r2SCAN gives α-LaB$_3$O$_6$ a static k value of 8.9. r2SCAN predicts that Zn$_2$PF (space group I-42d) has an atomic volume of 17.4 A^3/atom. r2SCAN predicts that Sn$_3$PF$_3$ (space group R3c) has a net magnetization of 0.00 Bohr magnetons per atom. r²SCAN+rVV10 predicts that Hf5N4Se4 (space group P2/m) has a calculated band gap of 0.38 eV. r²SCAN+D4 gives As$_2$Xe (space group P6$_3$/mmc) a minimum splitting between the top two valence bands near the VBM of 0.36 eV, an effective hole mass m$_h$* along the direction of smallest mass of 0.40 mₑ, a hole effective mass in the heaviest direction of 3.62 mₑ, a splitting between the top two valence bands at the VBM of 0.60 eV and an average in-plane electron effective mass of 0.11 mₑ. r2SCAN gives delafossite CuInO2 (space group R-3m) an atomic volume of 13.7 A^3/atom. When it is measured, the volume is 13.60 Å³/atom (diffraction). the Bethe-Salpeter equation for an X-ray absorption spectrum (on r²SCAN's bands) predicts that (HF)3(NF3) (space group R3) has a Bethe–Salpeter N 1s photoabsorption cross section at the lowest-energy peak of 25.536 Mb. r2SCAN predicts that cubic BaTiO$_3$ (space group Pm-3m) has an effective mass of electrons of 0.72 mₑ. As measured, BaTiO3 (P4mm) has an electron mass of 6.5 m_e (n-type). r2SCAN predicts that K$_2$Pb$_2$Se$_3$ (space group R3) has a net magnetization of 0.00 Bohr magnetons per atom. r2SCAN gives PtBr$_2$F (space group Immm) a minimum plasma energy over polarizations of 1.53 eV, a total solar absorptance of a smooth, flat surface of 55 %, a plasmonic quality factor −ε$_1$/ε$_2$ at 1550 nm of 3.05, a power reflection coefficient at 1550 nm of 40 % and a ΔR between polarizations at 1550 nm of 82 points. r2SCAN predicts that Ti$_2$CN (space group Fd-3m) has a formation energy of -1.50 eV/atom. r2SCAN gives M-Nb$_2$O$_5$ an electronic part of the relative permittivity (ε$_{el}$) of 4.81, a lowest optical phonon frequency of -85 cm^-1, a top of the phonon spectrum at Γ with the LO–TO correction applied of 1017 cm^-1, a maximum refractive index n over all polarization directions of 2.27 and a largest principal component of the Born dynamical charge on niobium of 10.25 e.